trigonal LaHfSbO6 (space group P-31c, trigonal) by DFT-HSE06 -> calculated energy gap 5.45 eV
tetragonal CaNbRu2 (space group P4/mmm, tetragonal) by DFT-r2SCAN -> calculated energy gap 0.00 eV
orthorhombic Mn2AmCmO6 (space group Pmn2_1, orthorhombic) by r²SCAN+U -> calculated energy gap 0.00 eV
orthorhombic La2NbO5 (space group Pnma, orthorhombic) by DFT-HSE06 -> calculated energy gap 0.00 eV
tetragonal Ra2MgF6 (space group I4/mmm, tetragonal) by DFT-HSE06 -> calculated energy gap 8.52 eV
monoclinic AgCuBr4 (space group C2/c, monoclinic) by DFT-HSE06 -> calculated energy gap 0.99 eV
Rb2In2B2P4O16(OH)2 (space group P-1) by DFT-HSE06 -> calculated energy gap 6.26 eV
tetragonal Fr2AgBr4 (space group I4/mmm, tetragonal) by r²SCAN+rVV10 -> calculated energy gap 0.00 eV
tetragonal C24H28LiN8PrS4 (space group I-4, tetragonal) by DFT-HSE06 (remark: 4f levels left out) -> calculated energy gap 3.34 eV
monoclinic Rb2CdSbH (space group P2_1/m, monoclinic) by DFT-HSE06 -> calculated energy gap 2.07 eV
In2ThSnTe4 (space group P2/m) by DFT-HSE06 -> calculated energy gap 0.57 eV
orthorhombic rubidium tetrafluoroberyllate (Rb2BeF4) (space group Pnma, orthorhombic) by DFT-HSE06 -> calculated energy gap 9.18 eV
orthorhombic Rb3PtO2 (space group Pnnm, orthorhombic) by DFT-HSE06 -> calculated energy gap 1.67 eV
hexagonal CsRbK4Bi2 (space group P-6m2, hexagonal) by DFT-HSE06 -> calculated energy gap 0.21 eV
triclinic TiPd3Au (space group P-1, triclinic) by DFT-r2SCAN -> calculated energy gap 0.00 eV
monoclinic IrSb2 (space group P2_1/c, monoclinic) by DFT-HSE06 -> calculated energy gap 0.76 eV [lab value: band gap = 0.98 eV (polycrystal, from high-temperature transport measurements)]
orthorhombic EuFe2Al8 (space group Pbam, orthorhombic) by DFT-r2SCAN -> calculated energy gap 0.00 eV
Sc2Ti3Ga4 (space group P21/c) by DFT-r2SCAN -> calculated energy gap 0.00 eV
orthorhombic Cu3SbSe4 (space group Pmn2_1, orthorhombic) by DFT-r2SCAN -> calculated energy gap 0.00 eV [lab value: Cu3SbSe4 (I-42m): band gap = 0.31 eV (300 K, reported gaps scatter widely, probably defects, absorption)]
monoclinic Cs2CeSnS4 (space group P2/m, monoclinic) by DFT-HSE06 -> calculated energy gap 0.91 eV
CsFeI3 (space group C2/c) by DFT-HSE06 -> calculated energy gap 3.33 eV
orthorhombic Sr3Pd3Si2 (space group Pnma, orthorhombic) by DFT-r2SCAN -> calculated energy gap 0.00 eV
triclinic Li2Pb9(P4O13)2(P2O7)2 (space group P-1, triclinic) by DFT-HSE06 -> calculated energy gap 5.28 eV
rhombohedral Ce5Th3N8 (space group R-3m, rhombohedral) by DFT-HSE06 -> calculated energy gap 0.00 eV